Simulation summary

Mn2NiZn [P4/mmm] by PET-OMat-S (machine-learned potential) -> volume 13.1 Å³ per atom
monoclinic ThCN [No. 12] by DFT-PBEsol -> volume 16.5 Å³ per atom
orthorhombic tantalum titanium silicide (Ta3TiSi8) [No. 21] by DFT-PBEsol -> volume 14.2 Å³ per atom
trigonal ordered Al0.25Ga0.75Sb [No. 156], at p = 4 GPa by SevenNet-0 (machine-learned potential) -> volume 27.9 Å³ per atom
monoclinic nickel tin antimonide (Ni3Sn3Sb) [No. 8] by vdW-DF-C09 -> volume 17.9 Å³ per atom
rhombohedral MgPbSSe [No. 160], at p = 2 GPa by PET-MAD-S 1.6 (machine-learned potential) -> volume 26.5 Å³ per atom
rhombohedral CoRuSi2Sb2 [No. 160] by DFT-PBEsol -> volume 17.1 Å³ per atom
hexagonal tungsten molybdenum rhenium sulfide (W2MoReS8) [No. 187] by GFN1-xTB (tight binding) (remark: doubtful: it relaxed to a cell whose proportions differ from the given one's by over 8%) -> volume 17.3 Å³ per atom
GeBiGa3Te7 [P3m1] by rVV10 -> volume 30.0 Å³ per atom
orthorhombic CsNSe [No. 38] by DFT (LDA) -> volume 25.5 Å³ per atom
Na2La2Zr3O10 [I4/mmm] by SevenNet-l3i5+D3(BJ) (machine-learned potential) -> volume 14.8 Å³ per atom
alpha-GeS by rev-vdW-DF2 -> volume 20.8 Å³ per atom; vs experimental value: volume = 20.48 Å³/atom (diffraction)
tetragonal Cd2ZnF2Br4 [No. 123] by PET-MAD-S 1.6 (machine-learned potential) -> volume 27.3 Å³ per atom
cubic MoOs2Al intermetallic [No. 225] by r2SCAN+rVV10 -> volume 14.3 Å³ per atom
rhombohedral ordered CdS0.5Se0.5 [No. 166] by DFT-PBE -> volume 22.2 Å³ per atom
monoclinic ordered In0.6Al0.4As [No. 8], biaxially strained by +3% in the (100) plane by MACE-MPA-0+D3(BJ) (machine-learned potential) -> volume 26.9 Å³ per atom
orthorhombic HgBe7Se6Te2 [No. 38] by DFT-PBEsol -> volume 19.4 Å³ per atom
orthorhombic niobium tungsten molybdenum sulfide (NbWMo2S8) [No. 25], biaxially strained by -3% in the (010) plane by PBE+D3(BJ) -> volume 16.7 Å³ per atom
monoclinic MgSiO3 [No. 8] by rigid-ion Morse (force field) (remark: doubtful: it relaxed to a cell whose proportions differ from the given one's by over 8%) -> volume 10.1 Å³ per atom; vs experimental value: MgSiO3 (Pbca): volume = 10.40 Å³/atom (diffraction)
orthorhombic ordered W0.25Mo0.75S2 [No. 25], at p = 3 GPa by PET-OMAD-S+D3(BJ) (machine-learned potential) -> volume 15.8 Å³ per atom
monoclinic Ni2Zr2GeSi3 [No. 6] by DFT-PBEsol -> volume 15.0 Å³ per atom
rhombohedral zinc hafnium tin oxide (Zn2HfSnO6) [No. 146], biaxially strained by +2.4% in the (11-20) plane by SevenNet-0 (machine-learned potential) -> volume 12.1 Å³ per atom
orthorhombic hafnium tantalum titanium silicide (HfTaTi2Si4) [No. 47] by DFT-PBEsol -> volume 15.2 Å³ per atom
rhombohedral GeSb2SeTe3 [No. 160] by PET-MAD-S 1.6 (machine-learned potential) -> volume 28.5 Å³ per atom
monoclinic ScInSi2O7 [No. 5] by MACE-MPA-0 (machine-learned potential) -> volume 12.2 Å³ per atom
tetragonal beryllium cadmium oxide (Be3CdO4) [No. 121] by PBEsol+U -> volume 8.8 Å³ per atom
2H-WTe2 by optB88-vdW -> volume 27.3 Å³ per atom
monoclinic Al2Ga2GeO8 [No. 8], biaxially strained by -0.8% in the (001) plane by SevenNet-l3i5 (machine-learned potential) -> volume 10.7 Å³ per atom
alpha-PtO2 [No. 164], biaxially strained by +1.2% in the (0001) plane by DFT (LDA) -> volume 10.9 Å³ per atom
BaPd2PSb [P4mm] by rVV10 -> volume 24.1 Å³ per atom
TaTi3Se8 [P-3m1] by GFN1-xTB (tight binding) (remark: doubtful: it relaxed to a cell whose proportions differ from the given one's by over 8%) -> volume 19.0 Å³ per atom
hexagonal tungsten nitride (W5N6) [No. 193] by DFT-PBE -> volume 10.7 Å³ per atom